DFT results

Task: estimate the DFT-PBEsol result for C1 N6 Si1 W8 in Fmm2, No. 42 (-1% uniaxial strain along [100]).
Answer: unit cell dimension a 5.757 Å, b-axis length 5.831 Å, unit cell dimension c 20.43 Å, density 15.45 g/cc, average nearest-neighbor distance 2.192 Å and smallest first-neighbour distance of carbon 2.259 Å

Task: estimate the HSE06@PBE result for As1 Ga1 (-1% biaxial strain in the (110) plane).
Answer: calculated minimum direct energy gap 1.332 eV
When unstrained As1 Ga1 (cubic, F-43m) is measured, the band gap is 1.42 eV (direct).

Task: estimate the WC result for Fe1 Ni6 Pt1 in P4/mmm, No. 123 (-4.5% biaxial strain in the (001) plane).
Answer: magnetic moment 0.80 μB/atom

Q: What does MACE-MPA-0 (machine-learned potential) give for Co3 Ir3 Mo1 Ti1 in P-4m2, No. 115 (remark: without LO-TO splitting)?
A: The highest-frequency Γ mode without LO–TO splitting is 252 1/cm.

Q: What does DFT-PBE give for Cs2ScInF6 in Fm-3m?
A: The density is 4.231 g/cc, the average nearest-neighbor distance is 2.370 Å, the unit cell dimension a is 9.462 Å and the average distance from the F site to the atoms in its nearest-neighbour shell is 2.041 Å.

Task: estimate the PET-MAD-S 1.6+D3(BJ) (machine-learned potential) result for Sb2 Se2 Te1 in R-3m, No. 166 (+1% biaxial strain in the (0001) plane).
Answer: atomic volume 29.0 Å³/atom
Measurements on unstrained Sb2 Se2 Te1 (R3m) find a volume of 28.79 Å³/atom (diffraction).

Task: estimate the DFT (r2SCAN) result for In2 N6 Sc1 Y3 in Pmmm, No. 47 (+2% biaxial strain in the (001) plane).
Answer: atomic volume 14.0 Å³/atom

Q: What does DFT-PBE give for Ga2 Ni1 O4 in R3m, No. 160?
A: The magnetic moment is 0.00 μB/atom.